DFT results

ZrMoO₄ in P2₁/c, No. 14; r²SCAN; E_f: -2.90 eV per atom
MgBe3TiB3P3O18 in P31c; HSE06; total magnetic moment per atom: 0.00 Bohr magnetons per atom
Y₃CuTe₅ in Pbam, No. 55; r²SCAN; atomic volume: 34.1 Å3/atom
GaSi₅ in P3̄m1, No. 164; r²SCAN; E_f: 0.03 eV per atom
GaNbMoO7 in Cm; r2SCAN+rVV10; atomic volume: 12.9 Å3/atom
Cm₆NiSb₂(105) surface in Immm, No. 71; r²SCAN; specific surface energy: 0.88 J/m2
SiO2 in C2/m; r²SCAN; calculated lowest direct bandgap: 6.93 eV; vs experiment: SiO2 (P42/mnm): optical gap 8.75 eV (single crystal, 290 K, optical absorption threshold)
ordered Sr₀.₅Ca₀.₅HfTa₂O₆ in P2₁/m, No. 11; r2SCANh; total magnetic moment per atom: 0.00 Bohr magnetons per atom
Cu₂MoO₅ in C2/m, No. 12; r²SCAN; elastic shear modulus: 21 GPa; Young's modulus: 57 GPa
YMgRh₂IrZn in Cmc2₁, No. 36; r²SCAN; incompressibility: 151 GPa
CoTcO₃(112̄3) surface in R3c, No. 161; r²SCAN (remark: may be polar); specific surface energy: 1.58 J/m2
SrBiCoSbO₆ in P2₁, No. 4; r2SCAN+U; atomic volume: 12.9 Å3/atom
MgAlVO₄(121) surface in Imma, No. 74; r²SCAN (remark: may be polar); specific surface energy: 1.72 J/m2
Ti2FeRh2Sn2 in R3m; r²SCAN; total magnetic moment per atom: 0.00 Bohr magnetons per atom
Fe₂AlVO₆ in R3, No. 146; r2SCAN+U; atomic volume: 9.8 Å3/atom
ZnCO3·5H2O in P-1; r2SCAN+rVV10; theoretical density: 2.39 g/cm3; energy relative to the most stable decomposition products: 22 meV atom⁻¹; cohesive energy per atom: 3.96 eV per atom
CuMgCrTe₃ in P3̄1m, No. 162; r2SCAN+rVV10; atomic volume: 24.6 Å3/atom
VPd₆Sb(110) surface in Fm3̄m, No. 225; r²SCAN; specific surface energy: 1.61 J/m2
calcite-type NaNO₃; r²SCAN; atomic volume: 12.2 Å3/atom; vs experiment: volume 12.48 Å³/atom (293 K, diffraction)
ordered ZnTe₀.₅S₀.₅ in Cm, No. 8; r²SCAN; incompressibility: 61 GPa
troilite (FeS) in P-62c; r2SCAN+rVV10; E_f: -0.53 eV per atom; vs experiment: formation enthalpy -100 kJ/mol (α, 298 K)
CoNi₄Rh₆Be₄Al in P4/mmm, No. 123, double counting: fixed, kelvin: 600; PBEsol+DMFT at 600 K with a fixed double counting; magnetic-ion contribution to the states at the poorer edge of the DMFT gap (0 if there is no gap or a wide band sets it): 0.00 %
Li₃WO₄(OH) in P6₃mc, No. 186; r²SCAN; atomic volume: 14.4 Å3/atom
Zn₂(SeO₃)(SeO₄) in P1, No. 1; r²SCAN; E_f: -1.06 eV per atom